{"formula": "Pd6Ge2Si", "sg": "P-62m, hexagonal", "case": "+3.6% biaxial strain in the (0001) plane", "xc": "DFT-PBE", "volume [Å³ per atom]": 15.2}
{"formula": "Sn3SSe5", "sg": "R3, rhombohedral", "case": "+1.5% biaxial strain in the (0001) plane, other dimensions held", "xc": "PBE+D3(BJ)", "energy relative to the unstrained cell [meV/atom]": 4.478, "mean in-plane stress, positive in tension [GPa]": 1.882}
{"formula": "CoPt2Ni", "sg": "Cm", "xc": "LDA (VWN)", "density of states within about 0.2 eV of the Fermi level [states/eV per atom]": 1.245, "mean Fermi velocity [10⁵ m/s]": 2.741, "spin polarisation near the Fermi level [%]": -47.61, "largest spin moment on one atom [μB]": 1.830}
{"formula": "Te2O3Se3", "sg": "Cmm2", "case": "at 4 GPa", "xc": "DFT-r2SCAN", "volume [Å³ per atom]": 21.1}
{"formula": "wurtzite GaP", "xc": "DFT-PBE", "remark": "doubtful", "static dielectric constant": 12.5, "observed": "GaP (zincblende, F-43m): static permittivity = 11.1 (300 K)"}
{"formula": "BiSbTe3", "sg": "C2", "xc": "DFT-r2SCAN", "mean electron effective mass [electron masses]": 0.33}
{"formula": "ordered Sn0.125Ge0.875", "sg": "P3m1, trigonal", "xc": "LAK", "volume [Å³ per atom]": 25.9}
{"formula": "WNbTe4", "sg": "P-6m2, hexagonal", "xc": "rev-vdW-DF2", "formation energy [eV per atom]": -0.21}
{"formula": "ordered Cd0.5Zn0.5Te", "sg": "P-4m2, tetragonal", "xc": "DFT (LDA)", "formation energy [eV per atom]": -0.39}
{"formula": "W2SSe3", "case": "sheet", "xc": "DFT-PBEsol", "remark": "doubtful", "ionization potential [eV]": 5.11}
{"formula": "wurtzite AlN", "case": "+1% uniaxial strain along [11-20]", "xc": "DFT-PBE", "hole mass (harmonic mean over directions) [m_e]": 0.635}
{"formula": "Ni2CoMn", "sg": "Pmmm, orthorhombic", "xc": "DFT-PBEsol", "lattice constant a [Å]": 2.461, "lattice constant b [Å]": 3.505, "lattice constant c [Å]": 4.941, "density [g/cm³]": 9.010, "mean distance to the nearest neighbour [Å]": 2.438, "shortest distance from Ni to its first shell of neighbours [Å]": 2.416}
{"formula": "ordered Si1.5Ge0.5C", "sg": "Imm2, orthorhombic", "xc": "DFT-PBE", "density of states within about 0.2 eV of the Fermi level [states/eV per atom]": 0.130}
{"formula": "CoCl2", "sg": "C2/m, monoclinic", "case": "on the lattice of MnCl2", "xc": "LDA+U", "largest spin moment on one atom [μB]": 2.674, "observed": "unstrained CoCl2 (R-3m): ordered moment = 3 μB (for Co, neutron diffraction)"}
{"formula": "rhombohedral Ni3Se2", "sg": "R32", "xc": "DFT-PBE", "density of states within about 0.2 eV of the Fermi level [states/eV per atom]": 0.444}
{"formula": "CsCl-type PdCa", "sg": "Pm-3m, cubic", "xc": "DFT-r2SCAN", "remark": "doubtful", "mean Fermi velocity [10⁵ m/s]": 7.207}
{"formula": "ordered Ni3Ge0.5Si0.5", "sg": "P4/mmm, tetragonal", "case": "+2% uniaxial strain along [001]", "xc": "PW91", "remark": "doubtful", "density of states within about 0.2 eV of the Fermi level [states/eV per atom]": 0.481}
{"formula": "WMoS2Se2", "sg": "P-6m2", "xc": "DFT (LDA)", "hole mass (harmonic mean over directions) [m_e]": 0.761}
{"formula": "Zn2HgS2Se", "sg": "Cm", "xc": "PBEsol+D3(BJ)", "volume [Å³ per atom]": 21.3}
{"formula": "SnGeS2", "sg": "Pmn21", "case": "+5.4% shear strain between [001] and [100]", "xc": "GLLB-SC", "remark": "doubtful: the k-points may have missed a band edge, or a crossing of bands", "mean electron effective mass [electron masses]": 0.28}
{"formula": "InTe", "case": "sheet", "xc": "DFT-r2SCAN", "ionization potential [eV]": 5.66}
{"formula": "LaInGa", "sg": "P-6m2", "case": "-0.75% biaxial strain in the (10-10) plane", "xc": "PET-OMat-S (machine-learned potential)", "energy relative to the unstrained cell [meV/atom]": 0.968, "mean in-plane stress, positive in tension [GPa]": -0.769}
{"formula": "ordered CaSe0.5Te0.5", "sg": "R3m, rhombohedral", "xc": "DFT-r2SCAN", "formation energy [eV per atom]": -1.81}
{"formula": "GaAuTe2", "sg": "P3m1, trigonal", "xc": "PET-MAD-S 1.6 (machine-learned potential)", "volume [Å³ per atom]": 30.9}